DFT results

When IGZO in #160 (+3% shear strain between [11-20] and [1-100]) is calculated with HSE06, the mean distance to the closest neighbouring atom is 1.983 angstrom, the min. Zn–1NN distance is 1.984 angstrom and the maximum distance from Zn to its first-shell neighbors is 2.001 angstrom.

We ran PBEsol on Hf2ZrVN4 in #47 and found that its heat of formation is -1.66 eV/atom.

We ran CAM-B3LYP+SOC on NaLuTe2 in #194 and found that its K0 is 32 GPa.

When PbV2O6 in P-31m is calculated with B3LYP, the calculated minimum direct band gap is 2.153 eV. In the lab, PbV2O6 (Pnma) shows a band gap of 2.6 eV.

We ran r2SCAN on Rb3RhH6 in #225 and found that its heat of formation is -0.40 eV/atom.

We ran mTASK on CsNa2TaSe3O in Cm (at 1 GPa) (remark: doubtful) and found that its electron effective mass is 2.62 m₀.

When Ni in Fm-3m (+0.75% uniaxial strain along [111]) is calculated with MACE-MPA-0 (machine-learned potential), the volume per atom is 11.0 Å3/atom. In the lab, unstrained Ni (Fm-3m) shows a volume of 10.94 Å³/atom (diffraction).

When In5N2As2Sb in #160 (-1% uniaxial strain along [0001]) is calculated with SOGGA, the volume per atom is 23.3 Å3/atom.

When Li2BaNb2O7 in #139 is calculated with HSE06, the calculated bandgap is 2.99 eV.

When BaGe7P12 in #148 (+2% biaxial strain in the (0001) plane, other dimensions held) is calculated with r2SCAN, the strain energy Es is 6.914 meV per atom and the half-trace of the in-plane stress tensor (compression negative) is 2.546 GPa.

We ran MACE-MPA-0 (machine-learned potential) on Ag3AuO6 in #1 and found that its K0 is 59 GPa.

When YSc7N8 in #166 is calculated with PBEsol, the volume per atom is 11.6 Å3/atom.

We ran MACE-MPA-0 (machine-learned potential) on FeZn7 in #225 and found that its GH is 33.35 GPa, its polycrystalline Young's modulus (Hill) is 88.90 GPa, its second-order elastic constant C11 is 119.0 GPa, its second-order elastic constant C12 is 73.54 GPa, its second-order elastic constant C44 is 43.13 GPa and its Poisson's ratio νH in the Hill approximation is 0.333.

When Ag3BiSe4 in #42 is calculated with PBEsol, the volume per atom is 27.3 Å3/atom.

We ran r2SCAN on In4AlP4Sb in #44 (+3% biaxial strain in the (001) plane, other dimensions held) and found that its mean distance to the closest neighbouring atom is 2.595 angstrom, its min. Al–1NN distance is 2.482 angstrom and its maximum distance from Al to its first-shell neighbors is 2.483 angstrom.

We ran MACE-MPA-0 (machine-learned potential) on CoNi3Se4 in #215 and found that its heat of formation is -0.25 eV/atom.

When Ta3Mn2Pd in P4/mmm is calculated with OFR2, the density of states N(E) averaged over approximately EF ± 0.2 eV is 0.476 states/eV per atom.

We ran LDA on FePt2Ni in #123 (+6.75% shear strain between [110] and [001]) and found that its net magnetization is 1.10 μB/atom.

We ran HSE06 on FeCoGa in #107 (remark: doubtful: it includes the strain energy of another functional's geometry) and found that its heat of formation is -0.13 eV/atom.

When NbCo4B2 in #65 (spins ferromagnetic) is calculated with PBEsol, the net magnetization is 0.33 μB/atom.

When YScCu2Te4 in #10 is calculated with MACE-MPA-0+D3(BJ) (machine-learned potential), the heat of formation is -0.81 eV/atom.

We ran r2SCAN on FeCoNi4 in #47 and found that its volume per atom is 10.7 Å3/atom.

When FrLiHgS2 in I-4m2 is calculated with r2SCAN, the volume per atom is 26.8 Å3/atom.

When BaPb3S4 in #65 is calculated with PBEsol, the heat of formation is -0.93 eV/atom.

When C2H10BN in #14 (at 3 GPa) is calculated with HSE06+D3, the calculated bandgap is 7.93 eV.

We ran AM05 on BaCoO2H in P4/mmm and found that its volume per atom is 11.5 Å3/atom.

We ran LDA on ScInSe2 in #164 and found that its volume per atom is 23.6 Å3/atom.

We ran optB86b-vdW on Co3CuAl4 in #156 (on the lattice of Co3CuIn4) (remark: doubtful: a control may not isolate what it is meant to, or may not be quite as described) and found that its density of states N(E) averaged over approximately EF ± 0.2 eV is 1.063 states/eV per atom, its spin polarization near the Fermi level is -56.29 % and its highest spin moment of any atom is 1.553 μB.

We ran PBEsol+D3(BJ) on Cs2AgBiBr6 in Fm-3m (+3% biaxial strain in the (111) plane) and found that its strain energy Es is 6.015 meV per atom and its half-trace of the in-plane stress tensor (compression negative) is 0.947 GPa.

We ran SOGGA on Ba6Re2N6O in #148 (+0.8% biaxial strain in the (0001) plane) and found that its density of states N(E) averaged over approximately EF ± 0.4 eV is 0.550 states/eV per atom and its highest spin moment of any atom is 0.000 μB.

When V5CuCo4 in P4/mmm is calculated with r2SCAN, the lowest q = 0 optical phonon frequency ν_opt (minus sign if imaginary) is 69.10 1/cm.

We ran vdW-DF3-opt2 on oxygen difluoride in #225 and found that its density of states N(E) averaged over approximately EF ± 0.2 eV is 2.000 states/eV per atom, its average electron speed at the Fermi level is 1.270 10⁵ m/s and its energy relative to the Pnma phase is 1183 meV per atom.